{"compound": "SrPtRuO6", "space_group": "P312", "method": "r2SCAN", "rms vibrational amplitude of oxygen in the c direction at 298 K [Å]": 0.105, "O RMS displacement ⊥ c at 298 K [Å]": 0.095}
{"compound": "MnPd4Au4", "space_group": "I4/mmm, #139", "system": "Mössbauer hyperfine parameters of 197Au", "method": "r2SCAN", "Au quadrupole splitting [mm/s]": 0.67, "Au-site Vzz [×10²¹ V/m²]": 6.30, "electric field gradient asymmetry η at the gold nucleus": 0.10}
{"compound": "Pd2Cu5Au2", "space_group": "C2/m, #12", "method": "r2SCAN", "Au-site Vzz [×10²¹ V/m²]": 4.33, "electric field gradient asymmetry η at the gold nucleus": 0.88}
{"compound": "CaV2O4", "space_group": "C2221", "method": "r2SCAN", "antiferromagnetic ordering temperature [K]": 234, "Weiss constant θ [K]": -45, "maximum spin-wave velocity [km/s]": 29, "lowest magnon velocity [km/s]": 4.4, "measured": "CaV2O4 (Pnma): Curie-Weiss temperature = -418 K (from the magnetic susceptibility, on a single crystal); CaV2O4 (calcium ferrite type, Pnma): Néel temperature = 78 K (powder)"}
{"compound": "Sc2Ir", "space_group": "Fd-3m, #227", "method": "r2SCAN", "Ir-site Vzz [×10²¹ V/m²]": 1.46, "electric field gradient asymmetry η at the iridium nucleus": 0.00, "Ir quadrupolar coupling constant CQ (absolute value) [MHz]": 28.9, "highest nuclear quadrupole resonance frequency of iridium [MHz]": 14.4}
{"compound": "Ag2Ga2TeSe3", "space_group": "C2, #5", "method": "r²SCAN+rVV10", "1D u_rms(Ag) at 298 K [Å]": 0.185, "1D u_rms(Ga) at 298 K [Å]": 0.118, "1D u_rms(Te) at 298 K [Å]": 0.129, "1D u_rms(Se) at 298 K [Å]": 0.127}
{"compound": "NaCoVSe3", "space_group": "P21/m, #11", "method": "r²SCAN+SOC", "magnetocrystalline anisotropy K [MJ/m³]": 1.57, "E_MCA [meV per magnetic atom]": 0.60}
{"compound": "Sc4Co2Ni", "space_group": "R-3m, #166", "method": "r2SCAN", "remark": "The state that began with all its spins parallel has lost its moments, and lies 11 meV per spin above this order in r2SCAN, which is far less than parallel spins do in the model. So its spins don't follow the model, and none of these values can be relied on", "Weiss constant θ [K]": -94}
{"compound": "glassy Zr-Cu-Ta-P (31 at.% Cu, 19 at.% Ta and 18 at.% P, balance Zr)", "method": "r2SCAN", "remark": "a learned potential made the glass; the density missed its lab check", "mean coordination by solid-angle shells": 11.617, "mean bond length by solid-angle shells [Å]": 2.863}
{"compound": "Ca2BiZrO6", "space_group": "R3", "method": "HSE06", "max. abs. magnetic moment per O atom (within atomic spheres) [μB]": 0.15, "max. abs. magnetic moment per Bi atom (within atomic spheres) [μB]": 0.12}
{"compound": "VGaO3", "space_group": "C2/c, #15", "system": "randomly mixed alloy", "method": "r²SCAN+U", "net spin magnetization [μB per atom]": 0.00}
{"compound": "Fe2CoNiN", "space_group": "P4/mmm, #123", "method": "r²SCAN+SOC", "magnetocrystalline anisotropy K [MJ/m³]": -0.098, "E_MCA [meV per magnetic atom]": -0.011}
{"compound": "Mg8Pt2Cu", "space_group": "C2/m", "method": "r2SCAN", "Pt-site Vzz [×10²¹ V/m²]": 6.10, "electric field gradient asymmetry η at the platinum nucleus": 0.08}
{"compound": "1L-GaTe/Ag(111) interface", "method": "r²SCAN+rVV10", "sheet-induced vacuum level shift [eV]": -0.414}
{"compound": "AlSb", "space_group": "F-43m", "method": "revTPSS", "computed Eg [eV]": 1.25, "measured": "band gap = 1.63 eV (300 K)"}
{"compound": "tungsten trioxide (WO3)", "space_group": "P21/c, #14", "system": "Y_W center, Δμ at the growth limit of lowest defect ΔHf", "method": "r²SCAN with HSE06 band edges", "defect formation energy at mid-gap [eV]": 4.95}
{"compound": "EuPtSi", "space_group": "P213, #198", "method": "r2SCAN", "Eu-site Vzz [×10²¹ V/m²]": 0.82, "Eu quadrupolar coupling constant CQ (absolute value) [MHz]": 17.8, "highest nuclear quadrupole resonance frequency of europium [MHz]": 5.35, "Pt-site Vzz [×10²¹ V/m²]": 33.8, "electric field gradient asymmetry η at the platinum nucleus": 0.00}
{"compound": "La2O3 glass", "system": "Ni_i center", "method": "HSE06", "remark": "this method missed its lab check; a learned potential made the glass", "trap level σ over sites (vertical transition +3 → +2, energies from Ev) [eV]": 0.23, "trap level σ over sites (vertical transition +2 → +1, energies from Ev) [eV]": 0.11, "trap level σ over sites (vertical transition +1 → +2, energies from Ev) [eV]": 0.32, "trap level σ over sites (vertical transition 0 → +1, energies from Ev) [eV]": 0.17}
{"compound": "Rb2KHg3F12", "space_group": "P-1", "method": "r2SCAN", "F 2p orbital occupancy per atom": 5.6, "occupied F 2p band centre relative to the VBM [eV]": -2.57}
{"compound": "RhAu2Zn4", "space_group": "I4/mmm", "system": "197Au Mössbauer spectrum", "method": "r2SCAN", "Au quadrupole splitting [mm/s]": -0.82, "Au-site Vzz [×10²¹ V/m²]": -7.76, "electric field gradient asymmetry η at the gold nucleus": 0.00}
{"compound": "FeSe2(010)/AcBr3(11-20) heterostructure", "method": "r²SCAN+rVV10 with HSE06 band edges", "valence band offset (FeSe2 relative to AcBr3) [eV]": 3.12, "conduction band offset (FeSe2 relative to AcBr3) [eV]": -0.25}
{"compound": "cubic C(110)/Si2CN4(100) heterostructure", "method": "r²SCAN+rVV10 with HSE06 band edges", "remark": "this method missed its lab check", "conduction band offset (C relative to Si2CN4) [eV]": 1.00}
{"compound": "PbTe(100)/PtS(101) heterostructure", "method": "r²SCAN+rVV10 with HSE06 band edges", "remark": "this method missed its lab check", "conduction band offset (PbTe relative to PtS) [eV]": -0.84}
{"compound": "Ba8IrPdAu2", "space_group": "P2/m, #10", "system": "Mössbauer hyperfine parameters of 193Ir", "method": "r2SCAN", "Ir quadrupole splitting [mm/s]": -0.76, "Ir-site Vzz [×10²¹ V/m²]": -4.87, "electric field gradient asymmetry η at the iridium nucleus": 0.30}
{"compound": "lithium hexahydroxostannate (Li2Sn(OH)6)", "space_group": "P21/c, #14", "system": "for T = 300 K", "method": "r2SCAN", "phonon thermal diffusivity [mm²/s]": 1.9, "anharmonic phonon line width in % of frequency (heat-capacity-weighted average)": 2.5}
{"compound": "bismuth pentafluoride (BiF5)", "space_group": "I4/m, #87", "system": "Hf_Bi center, equilibrated with the crystal's decomposition phases", "method": "r²SCAN+rVV10 with HSE06 band edges", "defect formation energy at mid-gap [eV]": 2.10}
{"compound": "CuNb3O8", "space_group": "P21/c, #14", "system": "Cl_O center, 4e site at (0.15, 0.07, 0.45), most favorable growth conditions for the defect", "method": "r²SCAN with HSE06 band edges", "remark": "further charges may be stable", "defect formation energy at mid-gap [eV]": 2.29}
{"compound": "La2CoSi", "space_group": "Amm2, #38", "method": "r²SCAN+SOC", "magnetocrystalline anisotropy K [MJ/m³]": 0.33, "E_MCA [meV per magnetic atom]": 0.21}
{"compound": "PtGe2(101) deposited on CoSi2(111)", "method": "r²SCAN+rVV10", "remark": "the work of separation and contact potential missed their lab checks", "Φ(PtGe2) − Φ(CoSi2) [eV]": -0.63}
{"compound": "Zr2NiPt9", "space_group": "P4/mmm", "method": "r2SCAN", "Ni quadrupolar coupling constant CQ (absolute value) [MHz]": 4.02}
{"compound": "MnIr3Al2", "space_group": "P4/mmm, #123", "method": "r²SCAN+SOC", "magnetocrystalline anisotropy K [MJ/m³]": -0.54, "E_MCA [meV per magnetic atom]": -0.28}
{"compound": "FeNi3", "space_group": "P-6m2, #187", "method": "r²SCAN+SOC", "magnetocrystalline anisotropy K [MJ/m³]": -1.20, "E_MCA [meV per magnetic atom]": -0.082, "measured": "FeNi3 (Pm-3m): magnetic anisotropy constant = -0.0025 MJ/m³ (slowly cooled, ordered)"}